* (010) ordered Ta<sub>0.5</sub>Nb<sub>0.5</sub>As<sub>0.5</sub>P<sub>0.5</sub> surface (Imm2), film 5.2 angstroms in thickness: DFT (PBE) surface energy per unit area 2.54 J m-2
* SiSn (Ama2), (100) surface, 8.4 Å film, hydrogen-capped: DFT (PBEsol) film thickness t between the outermost non-hydrogen atom centers 6.885 Å, shortest distance between non-H atoms 2.373 Å
* (001) B1 CaS surface, film 14.1 angstroms in thickness: DFT (PBE) E<sub>vac</sub> − E<sub>CBM</sub> 2.41 eV
* (100) AgBiOTe surface (P4/nmm), film 8.1 angstroms in thickness: DFT (PBEsol) surface energy per unit area 0.46 J m-2
* (11-20) MnSiSb<sub>2</sub> surface (P3m1), film 4.0 angstroms in thickness: DFT (LDA) VBM depth below vacuum 4.81 eV
* L11 PtPd (R-3m), (11-20) surface, 8.4 Å film: DFT (LDA) electronic density of states near the Fermi level (within about 0.2 eV) 2.084 states/eV per atom
* Hf<sub>4</sub>C<sub>3</sub>N (Pm-3m), point defect Ta<sub>Hf</sub> (next to 6 C), substituted fraction x = 1/16: DFT (r2SCAN) electronic density of states near the Fermi level (within about 0.4 eV) 0.179 states/eV per atom
* CuMnO<sub>2</sub> (C2/m), point defect Cd<sub>Mn</sub>, substituted fraction x = 1/9: DFT (r2SCAN) (remark: not the ground state; doubtful: it includes the strain energy of another functional's geometry) substitution energy 2.52 eV
* SiC<sub>3</sub> (R3m), -0.75% biaxial epitaxial strain on (0001), i.e. {111} referred to the cubic parent cell: PBE+D3 computed widest band gap in the vicinity of the Fermi level 1.269 eV, computed E<sub>gap</sub> (HOMO-LUMO) 1.269 eV
* Ba<sub>2</sub>SbVO<sub>6</sub> (Pm): PET-OMat-S (machine-learned potential) (remark: doubtful: it relaxed to a cell whose proportions differ from the given one's by over 8%) average volume per atom 18.4 Å^3/atom
* ordered Ge<sub>1.5</sub>Si<sub>1.5</sub>N<sub>4</sub> (C2): PBEsol0 computed widest band gap in the vicinity of the Fermi level 5.290 eV, computed E<sub>gap</sub> (HOMO-LUMO) 5.290 eV
* GeSiO4 (Cmmm): WC computed widest band gap in the vicinity of the Fermi level 2.894 eV, computed E<sub>gap</sub> (HOMO-LUMO) 2.894 eV
* ordered InP<sub>0.5</sub>As<sub>0.5</sub> (R3m), point defect V<sub>As</sub><sup>×</sup>, +3% equibiaxial strain in (0001) ∥ cubic {111}, supercell size: 28 atoms, pure elemental reservoirs: DFT (PBEsol) (remark: doubtful: it includes the strain energy of another functional's geometry) defect formation energy 2.77 eV
* (111) NiAs<sub>2</sub> surface (Fm-3m), film 10.2 angstroms in thickness: DFT (LDA) electronic density of states near the Fermi level (within about 0.2 eV) 0.440 states/eV per atom
* ordered Au<sub>2</sub>PbAs<sub>0.5</sub>PSb<sub>0.5</sub> (Cm): RPBE electronic density of states near the Fermi level (within about 0.4 eV) 0.350 states/eV per atom
* RuIr<sub>2</sub>NiSi<sub>8</sub> (Cmmm), point defect Zn<sub>Ir</sub>, substituted fraction x = 1/4: r2SCAN+rVV10 electronic density of states near the Fermi level (within about 0.4 eV) 0.254 states/eV per atom
* Sr3CrN3 (P63/m), (0001) surface, 5.3 Å film: DFT (PBE) (remark: doubtful) computed E<sub>g</sub> 0.44 eV
* CoNiAl<sub>2</sub> (P4/mmm): DFT (PBE) electronic density of states near the Fermi level (within about 0.2 eV) 0.565 states/eV per atom, Fermi velocity averaged over the Fermi surface 3.560 10⁵ m/s
* 1T-TaS<sub>2</sub>, nanosheet, 4L: rev-vdW-DF2 energy of cleavage 0.44 J m-2
* TiO<sub>2</sub>-II: DFT (PBEsol) density 4.348 g/cm³, mean distance to the closest neighbouring atom 1.871 Å, cell length a 4.541 Å, length of lattice vector b 5.498 Å, lattice parameter c 4.886 Å, average distance from Ti to its 6 nearest neighbors 1.967 Å [experiment: density 4.33 g/cm³ (columbite TiO2-II), a = 4.531, b = 5.501, c = 4.906 Å (powder, on the paper's own axes)]
* PbMnO4 (Cmmm), Bi substituting for Mn, under -1.2% of biaxial strain in the (001) plane ({001} on the underlying tetragonal axes), 1 in 4: DFT (PBE) (remark: doubtful) substitution energy 2.38 eV
* (110) ZrSi<sub>2</sub> surface (Cmcm), film 3.6 angstroms in thickness: DFT (PBE) (remark: doubtful) electronic density of states near the Fermi level (within about 0.2 eV) 0.675 states/eV per atom
* (0001) Bi-I surface, film 3.9 angstroms in thickness: DFT (PBEsol) E<sub>vac</sub> − E<sub>CBM</sub> 4.22 eV
* (100) Li<sub>2</sub>VAlO<sub>4</sub> surface (Pmmn), film 10.1 angstroms in thickness: hybrid DFT (HSE06) computed E<sub>g</sub> 2.99 eV
* GeSb<sub>2</sub>Se<sub>2</sub>Te<sub>2</sub> (R3m), point defect H<sub>i</sub><sup>×</sup>, 28-atom supercell, elemental reference states: DFT (LDA) defect formation energy 0.60 eV
* Si<sub>3</sub>C (R3m), point defect As<sub>Si</sub> (next to 3 C), substituted fraction x = 1/21: SCAN electronic density of states near the Fermi level (within about 0.4 eV) 0.136 states/eV per atom
* Li4Si3GeO10 (P1): HSE06@PBE computed E<sub>g</sub> 6.63 eV
* L12 AuCu3 (Pm-3m), neutral Cu vacancy, 32-atom cell: DFT (r2SCAN) electronic density of states near the Fermi level (within about 0.4 eV) 0.274 states/eV per atom
* (0001) A-type Lu<sub>2</sub>O<sub>3</sub> surface, film 5.7 angstroms in thickness: DFT (PBEsol) E<sub>vac</sub> − E<sub>CBM</sub> 3.16 eV [experiment: Lu2O3 (Ia-3): electron affinity 2 eV]
* Mn<sub>3</sub>Ge (P6<sub>3</sub>/mmc), point defect Ga<sub>Ge</sub>, substituted fraction x = 1/6: DFT (PBE) (remark: doubtful) substitution energy 0.33 eV
* TiS<sub>2</sub> (P-3m1), nanosheet, 2L: DFT (LDA) work function Φ 5.96 eV
* NiAl<sub>2</sub> (P-3m1), point defect Zn<sub>Al</sub>, substituted fraction x = 1/18: DFT (PBEsol) electronic density of states near the Fermi level (within about 0.4 eV) 0.441 states/eV per atom